Calculated properties

Ag9AuInSn (Pm, No. 6) by DFT (PBEsol) → unit-cell edge length a 5.870 Å, lattice parameter b 4.083 Å, unit cell dimension c 9.225 Å, theoretical density 11.07 g/cm3, average distance from each atom to its closest neighbor 2.882 Å, conventional unit-cell parameter β 108.2 deg
Ti4MoN5 (R-3m), +2% biaxial strain in the (0001) plane by DFT (PBE) → density of states N(E) averaged over approximately EF ± 0.2 eV 0.493 states/eV per atom, mean in-plane stress σ∥ (positive = tensile) 9.318 GPa
TaNb5N6 (Pmm2) by DFT (PBEsol) → heat of formation -1.4 eV per atom
HfPtS2Se2 (P-3m1) by HSE06@PBE → calculated Eg^dir 1.798 eV
AlO2Rb (Fd-3m, No. 227), +2.4% biaxial strain parallel to (001) by DFT (PBEsol) → average volume per atom 16 A^3/atom; vs measured: unstrained AlO2Rb (Fd-3m): volume 15.47 Å³/atom (diffraction)
MgGe2ZrO5 (P3m1) by rVV10 → average volume per atom 15 A^3/atom
InO3P (R3m, No. 160), ε_[11-20] = +0.75%, uniaxial by rev-vdW-DF2 → average volume per atom 12 A^3/atom
La2NiO6Ti (Fm-3m, No. 225) by DFT (LDA) → largest atomic spin magnetic moment 1.513 Bohr magnetons; vs measured: La2NiO6Ti (P21/c): ordered moment 2.05 μB (for Ni, 1.5 K, neutron powder diffraction)
orthorhombic N2SiZn (Pna2_1, No. 33), ε_[100] = +1%, uniaxial by DFT (r2SCAN) → largest N–ligand distance in the first coordination shell 1.755 Å, average strain perpendicular to the loading direction -0.238 %
AsGa5P4 (I-4m2, No. 119), at the lattice parameters of In5P4As by DFT (PBE) → average distance from each atom to its closest neighbor 2.592 Å, ⟨dNN⟩ (Ga site, 4-fold coordination) 2.599 Å
TiWMoAl (F-43m) by revTPSS → density of states N(E) averaged over approximately EF ± 0.2 eV 1.018 states/eV per atom, ⟨vF⟩ 2.535 10⁵ m/s
Al5GaN6 (P31m, No. 157), (11-20) plane strained biaxially by +2%, remaining dimensions unchanged by DFT (PBE) → calculated Eg^dir 3.308 eV